LaYAl2O6 [I-42m] (biaxial ε∥ = -1.5%, (001) plane) was studied in r2SCAN meta-GGA, where its lattice constant a equals 5.193 Å, its lattice constant c equals 7.637 Å, its density equals 6.092 g/cm³, its mean distance to the nearest neighbour equals 1.988 Å, its shortest distance from Al to its first shell of neighbours equals 1.872 Å and its longest distance from Al to its first shell of neighbours equals 1.909 Å.
Al3PAs2 [P3m1] (-1.2% biaxial strain in the (0001) plane) was studied in PBE+D3(BJ), where its volume equals 21.6 Å³/atom.
Within HSEsol, Pb2Sb2O5 [P-3m1] is found to have a theoretical smallest direct gap of 0.854 eV.
Within PBE+D3(BJ), Cd3SeTe2 [Imm2] is found to have a mean electron mass of 0.06 m_e.
Within HSE06@PBE, ordered WS1.25Se0.75 [P1] is found to have a theoretical smallest direct gap of 1.604 eV.
Fe2CoMnB2 [Fmm2] was studied in MACE-MPA-0 (machine-learned potential), where its lowest optical phonon at the zone centre (negative if imaginary) equals 83.71 cm⁻¹.
Within DFT (PBE), PtNi5 [Cmmm] is found to have a lattice constant a of 3.617 Å, a lattice constant b of 10.79 Å, a lattice constant c of 3.618 Å, a density of 11.49 g/cm³, a mean distance to the nearest neighbour of 2.510 Å and a shortest distance from Ni to its first shell of neighbours of 2.485 Å.
Within PET-OMAD-S (machine-learned potential), CdO [P42/mnm] is found to have a volume of 16.8 Å³/atom. In the lab, CdO (Fm-3m) shows a volume of 12.94 Å³/atom (diffraction).
SrLaZnSbO6 [F-43m] was studied in MACE-MPA-0+D3(BJ) (machine-learned potential), where its lowest optical phonon at the zone centre (negative if imaginary) equals -226.8 cm⁻¹.
Within DFT (PBEsol), CsN2 [I4/mmm] (remark: without LO-TO splitting) is found to have a top optical phonon of 1978 cm-1.
ordered GaP0.875Sb0.125 [Cm] (uniaxially strained by +3% along [010]) was studied in DFT (PBE), where its longest distance from P to its first shell of neighbours equals 2.451 Å and its mean transverse strain equals -0.609 %.
Within B3PW91, ordered Hg0.5Cd0.5S [P63mc] (shear strain of +2.25% between the [0001] and [11-20] directions) is found to have a theoretical smallest direct gap of 1.337 eV.